crystal	space group	functional	remark	result	experimental value
PuO2(SO4)	C2/m	r²SCAN+rVV10	-	calculated density 5.25 g/cm3; energy relative to the most stable decomposition products 6 meV/atom; cohesive energy of the solid 5.10 eV atom⁻¹	-
Pt₄Br₇F₉(010) surface	P2	r²SCAN+rVV10	from the mean of two unlike faces	electron affinity E_ea calculated with a semilocal XC functional 6.68 eV; semilocal ionisation potential IP = E_vac − E_V 7.91 eV	-
SnSbTeSeI	P321	r²SCAN+rVV10	-	formation energy per atom -0.33 eV atom⁻¹	-
RaMg₂Sb₂	P-3m1	DFT-r2SCAN	-	magnetic moment 0.00 μB/atom	-
inverse perovskite Ba₃GeO(120) surface	Pnma	DFT-r2SCAN	perhaps lowered by a distortion	surface energy 0.55 J/m²	-
Ta4CdC2	P63/mmc	DFT-r2SCAN	-	magnetic moment 0.00 μB/atom	-
Zr₃Ta₂N₄	P6₃/mmc	DFT-r2SCAN	-	shear modulus 135 GPa; Young's modulus of elasticity 348 GPa	-
KAlTe₂	I4/mcm	r²SCAN+rVV10	-	computed smallest direct gap 2.18 eV	-
YO	P4/nmm	r²SCAN+rVV10	-	formation energy per atom -3.21 eV atom⁻¹	-
WB₂	R-3m	DFT-PBEsol	-	B_0 332 GPa	WB2 (P63/mmc): bulk modulus 349 GPa (powder, ultrasonic)
KAuTe	P6₃/mmc	r²SCAN+rVV10	-	B_0 34 GPa	-
Y₁₂AuTa₃O₂₈	P2	r²SCANh	-	magnetic moment 0.00 μB/atom	-
Sr2NdBiO6	P21/c	DFT-r2SCAN	-	B_0 123 GPa	-
BaPbSe₂	C2/c	HSEsol	-	computed bandgap energy 2.10 eV	-
CaScIr(001) surface	P4/nmm	DFT-r2SCAN	-	surface energy 0.55 J/m²	-
Tl2Co5O10	P-1	DFT-r2SCAN	-	volume per atom 12.8 Å³/atom	-
Zn₂Ti₃O₈	P1	DFT-r2SCAN	-	energy gain on self-trapping of an excess electron 0.43 eV; electron polaron level depth (E_CBM − ε_pol) 1.17 eV; depth of the self-trapped electron level on Ti 1.17 eV	-
Sc₅Pt₂Cu₃Sn₃Sb₂	C2	DFT-r2SCAN	-	formation energy per atom -0.88 eV atom⁻¹	-
SrMgCl4	I41/a	r²SCAN+rVV10	-	volume per atom 25.6 Å³/atom	-
Li₂Mo₂Se₃	P-1	DFT-HSE06	-	computed smallest direct gap 2.13 eV; computed band gap in the presence of spin-orbit coupling 1.98 eV	-
MnPd₁₅S₁₆	I-4	DFT-r2SCAN	-	calculated density 6.41 g/cm3; energy relative to the most stable decomposition products 21 meV/atom; cohesive energy of the solid 3.99 eV atom⁻¹	-
Zr₄MoGe₃(321) surface	I4/mcm	DFT (LDA)	-	surface energy 2.15 J/m²	-
GeAs(001) surface	C2/m	DFT-r2SCAN	-	ionisation energy 5.43 eV	-
BaTiNb₂Ge₂Sb₂	Fmmm	r²SCAN+rVV10	-	calculated density 6.77 g/cm3; energy relative to the most stable decomposition products 208 meV/atom; cohesive energy of the solid 4.84 eV atom⁻¹; total density of states (TDOS) at E_F 0.36 per eV per atom	-